DFT results

Compound  Space group  Theory  Bulk modulus K [GPa]  measured
As$_4$Co$_3$Mg$_3$O$_{16}$  P2$_1$/c  r²SCAN+U  69  -
FeSb$_2$Y$_6$  P$\bar{6}$2m  r2SCAN  61  -
melilite-type Eu$_2$MnO$_7$Si$_2$  -  r2SCAN  91  -
Sc2PbN  P63/mmc  r2SCAN  110  -
gamma-H$_3$NiZr  -  r2SCAN  161  -
F$_6$MgRb$_4$  R$\bar{3}$c  r²SCAN+rVV10  35  -
Be$_4$Pd$_5$Zn  P4/mmm  r2SCAN  179  -
β-BiFeO$_3$  Pnma  r²SCAN+rVV10  186  BiFeO3 (R3c): bulk modulus = 100 GPa (powder, synchrotron XRD in a diamond anvil cell at room temperature)
AgIn$_2$Li$_2$  R$\bar{3}$m  r2SCAN  49  -
Ba$_3$N$_2$OZn  P4/mmm  r²SCAN+rVV10  67  -
Al$_2$MnNi  P4/mmm  r2SCAN  112  -
AlC$_4$Sc$_3$  Immm  PBEsol  174  -
Er$_2$Se$_4$Sr  P2/m  r²SCAN+rVV10  47  -
Bi$_3$LuO$_6$  Ia$\bar{3}$  r2SCAN  124  -
CrGeO$_2$  R$\bar{3}$m  r2SCAN  148  -
Ga$_5$Ir$_3$  P$\bar{4}$n2  r2SCAN  182  -
FeK$_2$Li$_3$O$_4$  P2$_1$/c  r²SCAN+U  63  -
Mg$_2$Zn  Fm$\bar{3}$m  r2SCAN  42  -
Mn3Pd7  Cmmm  r2SCAN  156  -
K2CuNbSe4  Fddd  r2SCAN  20  -
olivine-type Mg$_2$S$_4$Sn  -  r²SCAN+rVV10  57  -
AsIn$_4$Se$_3$  I4/mmm  r²SCAN+rVV10  66  -
Lu2Ir3Si5  Ibam  r2SCAN  181  -
Co$_2$FeMnP$_2$  Pmc2$_1$  r2SCAN  199  -
Ge$_{16}$IrO$_{48}$Sr$_{15}$  I$\bar{4}$2m  r2SCAN  188  -
Ba$_6$IrO$_2$  C2/c  r²SCAN+rVV10  10  -
GeIn$_4$Te$_4$  I$\bar{4}$  r²SCAN+rVV10  31  -
C$_2$Ce$_2$W  P4$_2$/mnm  r2SCAN  123  -
O$_9$Ta$_3$Y  P2$_1$/m  LDA  153  -
FeLiO$_{10}$Si$_4$  P2/c  r²SCAN+U  46  -
Bi$_3$O$_2$Sr$_7$  I4/mmm  r²SCAN+rVV10  40  -
BBiO$_3$  P2$_1$/c  r2SCAN  62  -